Calculated properties

tetragonal CaPbSn2O6 in P4/mmm
functional: DFT (LDA)
electron band mass: 0.27 m_e

rhombohedral PbSiS3 in R3c
functional: DFT (PBEsol)
volume per atom: 27 Å³ per atom

cubic AlN in Fm-3m
functional: PW91
volume per atom: 8 Å³ per atom
experimental value: AlN (P63mc): volume 10.43 Å³/atom (diffraction)

trigonal BaSr2MgGe2O8 in P-3m1, -3% biaxial strain in the (0001) plane
functional: DFT (PBE)
average in-plane stress (tensile positive): -6.558 GPa

In2AlSbAs2 in Cm
functional: DFT (PBE)
Sb-site bond length averaged over the 4 nearest neighbours: 2.792 Å

tetragonal Sr2SnNbO6 in P4/mmm
functional: DFT (r2SCAN)
enthalpy of formation: -2.8 eV atom⁻¹

tetragonal InLiO in P4/mmm, +1.5% biaxial strain in the (110) plane
functional: DFT (PBEsol)
density of states N(E) averaged over approximately EF ± 0.2 eV: 0.157 states/eV per atom
E_strained − E_unstrained: 2.309 meV/atom
average in-plane stress (tensile positive): 2.092 GPa

rhombohedral Li2TiTeO6 in R3
functional: DFT (LDA)
remark: doubtful
hole conductivity effective mass (directional harmonic mean): 2.264 m_e

tetragonal NaLiNiF4 in P4_122
functional: PBE+U
volume per atom: 12 Å³ per atom

trigonal Ti4Cr2CN in P-3m1
functional: TPSS
density of states N(E) averaged over approximately EF ± 0.2 eV: 0.596 states/eV per atom
spin polarization near the Fermi level: 7.55 %
largest on-site spin moment: 2.394 μB

trigonal NaAu3O2 in P-3m1
functional: MACE-MPA-0 (machine-learned potential)
elastic constant C11: 19.81 GPa
elastic constant C12: 19.19 GPa
elastic constant C13: 5.02 GPa
elastic constant C33: 17.56 GPa
elastic constant C44: -3.50 GPa

vacancy-ordered double perovskite Cs2PbCl6 in Fm-3m, +2.25% uniaxial strain along [111], other dimensions held
functional: RPBE
remark: doubtful
hole conductivity effective mass (directional harmonic mean): 2.343 m_e

monoclinic In2O3 in C2/m, +1% biaxial strain in the (100) plane
functional: DFT (r2SCAN)
volume per atom: 13 Å³ per atom
experimental value: unstrained In2O3 (R-3c): volume 12.61 Å³/atom (diffraction)

orthorhombic Si2N2O in Cmc2_1, +2.4% biaxial strain in the (010) plane
functional: PET-OMAD-S (machine-learned potential)
volume per atom: 12 Å³ per atom
experimental value: unstrained Si2N2O (Cmc21): volume 11.76 Å³/atom (diffraction)

orthorhombic Ag3Cu3Sn2 in Pmm2, -3% biaxial strain in the (001) plane
functional: DFT (LDA)
remark: doubtful: the k-mesh, or the interpolation on it, may be too coarse
density of states N(E) averaged over approximately EF ± 0.2 eV: 0.264 states/eV per atom

trigonal ZrHf2SSe5 in P3m1
functional: rVV10
volume per atom: 25 Å³ per atom